DFT results

[HSE06] cubic Co3AuN (Pm-3m): computed band gap Eg = 0.00 eV
[BLYP] orthorhombic Pd6CuAl2 (Fmmm), (100) face, 6.0 Å thin film: computed band gap Eg = 0.00 eV
[vdW-DF-C09] orthorhombic SrPd2Sb (Pmmn): computed band gap Eg = 0.00 eV
[r2SCAN] CaMgGe (P4/nmm): computed band gap Eg = 0.35 eV
[PBEsol] tetragonal Co5GaAl4 (P4/mmm): computed band gap Eg = 0.00 eV
[r2SCAN] monoclinic La5YC3Se3 (Cm): computed band gap Eg = 0.38 eV
[M06-SX] triclinic YSeS (P1): computed band gap Eg = 2.90 eV
[r2SCAN] InSbTe2 (R-3m), (10-10) surface, 5.1 Å film: computed band gap Eg = 0.00 eV
[HSE12s] hexagonal RhZn2Ga (P6_3/mmc), (0001) face, 7.9 Å thin film: computed band gap Eg = 0.00 eV
[r2SCAN50] Ba2SiS5 (Cm): computed band gap Eg = 5.04 eV
[TPSS] Pt4Bi3SbAs4 (R3): computed band gap Eg = 0.00 eV
[HSE06] SrAg2GaS4 (I-42m), (100) surface, 6.7 Å film: computed band gap Eg = 0.00 eV
[r2SCAN] orthorhombic Sc2SiGeO7 (Imma): computed band gap Eg = 4.05 eV
[HSE12s+SOC] Ca2HgBr6 (C2/m): computed band gap Eg = 3.07 eV
[r2SCAN-L] monoclinic Nb2WS6 (C2/m), 2D sheet, 2 monolayers: computed band gap Eg = 0.00 eV
[HSE06] monoclinic In3AlSb3As (Pm): computed band gap Eg = 0.19 eV
[PBEsol] orthorhombic MnAl2Ge (Cmcm), (001) face, 11.8 Å thin film: computed band gap Eg = 0.00 eV
[HISS] SrPt2CuGa (I-4m2), (100) surface, 4.2 Å film: computed band gap Eg = 0.00 eV
[HISS] Bi2Se2Te (R3m): computed band gap Eg = 0.96 eV [observed: Bi2Se2Te (alloy, R-3m): band gap 0.25 eV (ARPES at 10-80 K)]
[MS2] monoclinic WMoSe2Te2 (Cm), 2D sheet, 1L: computed band gap Eg = 1.23 eV
[HSE06] monoclinic barium tungstate (P2_1/m): computed band gap Eg = 3.85 eV
[HSE06] LaPd6Te2 (I4mm), (100) surface, 8.2 Å film: computed band gap Eg = 0.00 eV
[HISS+SOC] monoclinic CsRbAg6Te2S2 (Cm): computed band gap Eg = 2.70 eV
[HSE12] cubic Mg2RuH6 (Fm-3m): computed band gap Eg = 5.02 eV